Calculated properties

| crystal | space group | system | functional | remark | formation energy per atom [eV atom⁻¹] | experiment |
|---|---|---|---|---|---|---|
| rhombohedral ordered ScIn<sub>0.5</sub>Al<sub>0.5</sub>O<sub>3</sub> | R3 | R3 order with 54% unlike pairs | DFT (PBEsol) | doubtful: it includes the strain energy of another functional's geometry | -3.0 | - |
| tetragonal LaOBiS<sub>2</sub> | - | - | MACE-MPA-0+D3(BJ) (machine-learned potential) | - | -2.0 | - |
| monoclinic HfSnS<sub>4</sub> | P2/m | - | DFT (PBE) | doubtful: it includes the strain energy of another functional's geometry | -0.9 | - |
| HfGeO4 | I41/a | - | MACE-MPA-0 (machine-learned potential) | - | -2.8 | - |
| monoclinic Cr<sub>2</sub>F<sub>5</sub> | C2/c | - | DFT (r2SCAN) | doubtful: it includes the strain energy of another functional's geometry | -2.9 | - |
| cubic VSi | F-43m | - | DFT (PBE) | - | 1.0 | - |
| Ge6SSe5 | C2/m | - | PW91 | - | -0.3 | - |
| Cr3Si-type Nb<sub>3</sub>Al | - | - | PET-OMAD-S (machine-learned potential) | - | -0.2 | formation enthalpy = -77 kJ/mol, or -0.2 eV/atom (powder, 298 K, Knudsen effusion vapour pressure) |
| tetragonal Ba<sub>2</sub>TiNbO<sub>6</sub> | P4/mmm | - | DFT (r2SCAN) | - | -3.3 | - |
| orthorhombic Ta<sub>6</sub>NbC<sub>7</sub> | Immm | - | DFT-LDA | doubtful: it includes the strain energy of another functional's geometry | -0.7 | - |
| hexagonal RhAl<sub>3</sub> | P-6m2 | - | MACE-MPA-0 (machine-learned potential) | - | -0.4 | - |
| orthorhombic In<sub>2</sub>Ga<sub>3</sub>N<sub>2</sub>As<sub>3</sub> | Imm2 | - | PET-OMAD-S (machine-learned potential) | - | -0.1 | - |
| CuAlO2 | R-3m | - | revPBE | doubtful: it includes the strain energy of another functional's geometry | -1.7 | - |
| tetragonal ZrTaPtZn | P4mm | - | rSCAN | doubtful: it includes the strain energy of another functional's geometry | -0.4 | - |
| rhombohedral WCu | R-3m | - | DFT (r2SCAN) | - | 0.5 | - |
| tetragonal MnFePd<sub>6</sub> | P4/mmm | - | BLYP | doubtful: it includes the strain energy of another functional's geometry | -0.2 | - |
| monoclinic Pt<sub>2</sub>CoNiSi<sub>4</sub> | Pm | - | DFT (PBE) | - | -0.6 | - |
| trigonal Sn<sub>3</sub>V<sub>2</sub>S<sub>2</sub>Se<sub>8</sub> | P3m1 | - | PET-OMat-S (machine-learned potential) | doubtful: it includes the strain energy of another functional's geometry | -0.4 | - |
| HfZrRe2Si2 | Pm | - | DFT (r2SCAN) | doubtful: it includes the strain energy of another functional's geometry | -0.8 | - |
| Y2CoCrO6 | P21/c | - | PBE+U | - | -2.9 | - |
| tetragonal ordered Na<sub>0.8</sub>Li<sub>0.2</sub>H | I4/mmm | - | PET-MAD-S 1.6 (machine-learned potential) | - | -0.3 | - |
| rhombohedral RuCo | R-3m | - | SevenNet-l3i5 (machine-learned potential) | not the ground state | 0.2 | - |
| monoclinic In<sub>3</sub>Cu<sub>5</sub>O<sub>4</sub> | Cm | - | DFT (PBE) | - | -0.5 | - |
| orthorhombic AgSbPCl | Amm2 | - | DFT-LDA | - | -0.2 | - |